CaCs2O12V4 (P4/mmm, no. 123) was studied in TPSS, where its energy of formation equals -2.44 eV per atom.
InLuV (Fmm2, no. 42) (biaxial ε∥ = +1.5%, (010) plane) was studied in r²SCAN, where its calculated band gap equals 0.00 eV.
Within MACE-MPA-0 (machine-learned potential), O6SnSr2Ti (P4mm, no. 99) (biaxial ε∥ = +2.25%, (001) plane) is found to have a volume of 13.5 Å³ per atom.
PbSi7C8 (P3m1) (at 20 GPa) was studied in r²SCAN, where its volume equals 10.3 Å³ per atom.
BaO2SeSn (P4/mmm, no. 123) was studied in MACE-MPA-0 (machine-learned potential), where its lowest optical phonon at the zone centre (negative if imaginary) equals -110.5 cm⁻¹.
Al2LaO6Sc (Fm-3m, no. 225) was studied in WC, where its calculated band gap equals 1.80 eV.
KLaO6Ti2 (P4/mmm, no. 123) (biaxial ε∥ = +3%, (100) plane) was studied in LDA, where its calculated smallest direct gap equals 1.933 eV.
Within PBEsol, Rb2SnCl6 (rubidium hexachlorostannate) (Fm-3m, no. 225) (at 1 GPa) (remark: without LO-TO splitting) is found to have a top optical phonon of 308 cm⁻¹. In the lab, Rb2SnCl6 (Fm-3m) shows a highest zone-centre phonon of 318 cm⁻¹ (at room temperature, by Raman spectroscopy, on small crystals).